Computed values

formula, symmetry, system, theory, remark, result, measured
Nb₅Pd₄P₄, I4/m, -, DFT-r2SCAN, -, G 78 GPa; Young's modulus of elasticity 207 GPa, -
Ta11V4, P42/mnm, pH: 7, "a Pourbaix diagram (r2SCAN, with tabulated energies of ions and oxides)", -, thermodynamic driving force for aqueous decomposition at pH 7 and a potential of 1.23 V 9.34 eV atom⁻¹; atomic fraction lost to dissolution or gas evolution at pH 7 and 1.23 V (excluding O and H) 0.00 %; Pilling–Bedworth ratio for the O-containing solids formed at pH 7 and 1.23 V 3.0, -
Al₃₁Sn, Pm3̄m, (211) surface, DFT-r2SCAN, -, surface energy 0.96 J/m², -
Nb₁₀C₇, C2/m, -, DFT-r2SCAN, -, crystallographic density Dx 7.60 g/cc; energy above the convex hull of competing phases 46 meV/atom; cohesive energy 7.53 eV atom⁻¹; Fermi-level density of states 0.34 per eV per atom, -
Th₂N₂Te, I4/mmm, (001) surface, r2SCAN+rVV10, -, surface energy 0.92 J/m², -
Y2CuO4, Cmce, (311) surface, DFT-r2SCAN, -, ionisation energy 5.43 eV, -
Mg₄Te₃S, I4̄2m, -, a search for surface states (r2SCAN+rVV10), may differ on a face or cut of like energy, calculated intrusion of empty surface bands into the bulk gap 0.00 eV; calculated extension of filled surface states into the gap from the valence band edge 0.20 eV; calculated portion of the bandgap spanned by surface states 0.20 eV, -
LuPd₂Cu, Pnma, -, DFT-r2SCAN, -, volume 16.7 Å3/atom, -
ZrTi₂N₄, Pnma, -, DFT-HSE06, -, calculated energy band gap 0.62 eV, -
HfCo₄Ge₂, P4₂/mnm, -, DFT-r2SCAN, -, magnetic moment 0.90 μ_B/atom, -
ScAu₂In, Fm3̄m, compare: mixture, DFT-PBEsol, -, PBEsol equilibrium volume 18.68 Å3/atom; PBEsol formation energy -0.666 eV atom⁻¹, volume = 18.73 Å³/atom (diffraction)
MgAlSi, Pnma, (001) surface, DFT-PBEsol, -, WF 3.81 eV, -
KBaAg₂Po₄, I4mm, (105) surface, DFT-r2SCAN, -, surface energy 0.31 J/m², -
UPu6O12, R-3, -, DFT-r2SCAN, -, largest atom-resolved magnetic moment 4.19 μB; μ0M 1.21 T; magnitude of the spin polarisation of the Fermi-level density of states 100 %; energy of the lowest non-ferromagnetic order relative to the ferromagnetic state 6 meV per magnetic atom, -
In₄GeAs₂S, I4̄, -, r2SCAN+rVV10, -, G 26 GPa; Young's modulus of elasticity 68 GPa, -
Mg₂Zn₃SeS₄, I4̄m2, -, r2SCAN+rVV10, -, E_form -1.18 eV atom⁻¹, -
Pd7TlGe2, I4/mmm, interstitial H, DFT-r2SCAN, -, interstitial hydrogen binding energy -0.47 eV; V(host + one H atom) − V(host) 2.6 Å3; ΔM_tot of the cell on adding one H atom 0.00 μB, -
AcHf₂N₃, Immm, (103) surface, DFT-r2SCAN, -, surface energy 1.44 J/m², -
NbS₃-I, P1̄, -, a fit to the RPA's screening (on r2SCAN's bands), -, reciprocal screening length 1.35 Å⁻¹, -
MnCo₈, I4/mmm, neutral vacancy on the Mn sublattice, DFT-r2SCAN, -, vacancy-induced Δμ_tot -3.17 μB, -
NdNbO₄, C2/c, -, DD-r2SCANH, 4f levels left out, DD-r²SCANH Eg(min. direct) − Eg(fundamental) 0.07 eV, -
xanthiosite (Ni3(AsO4)2), P21/c, -, r2SCAN+U, -, G 69 GPa; Young's modulus of elasticity 178 GPa, -
Hf₄FeN₂, Cmcm, "neutral vacancy on the N sublattice, nitrogen chemical potential at its upper limit", DFT-r2SCAN, -, formation energy E_f 4.20 eV, -
Pb₂HfZrO₆, Cm, -, DFT-HSE06, -, calculated energy band gap 3.69 eV, -
HfTe, P6̄m2, -, DFT-r2SCAN, -, magnetic moment 0.00 μ_B/atom, -
Bi14Mo5O36, C2, (11-1) surface, DFT-r2SCAN, may be polar, surface energy 0.54 J/m², -
Ag₂Nb₄O₁₁, Cc, -, DFT-r2SCAN, -, magnetic moment 0.00 μ_B/atom, -
Sn8Ge7TaF48, Fmmm, -, r2SCAN0, -, volume 18.3 Å3/atom, -
Bi₃RuO₇, C222₁, -, r2SCAN+rVV10, -, E_form -1.29 eV atom⁻¹, -
Hf2Si, I4/mcm, (111) surface, DFT-r2SCAN, -, surface energy 2.42 J/m², -
Ag₃InGa₂Se₆, I4̄, Cl-on-Se substitution, a hydrogen-like model (on r2SCAN+rVV10's band mass), a hydrogen-like estimate, "EC − ED (DD-RSH-CAM) 0.01 eV; min(ET − EV, EC − ET) for the deepest defect level in DD-RSH-CAM 0.01 eV", -
perovskite YCrO₃, -, temperature: 300, "Boltzmann equation in PET-OMat, on a structure that the potential relaxed and DFT didn't", without scattering by spins, lattice thermal conductivity along the b axis at 300 K from the Boltzmann transport equation with a machine-learning potential 6.97 W/mK; c-axis lattice thermal conductivity at 300 K from the Boltzmann transport equation with a machine-learned potential 7.39 W/mK, -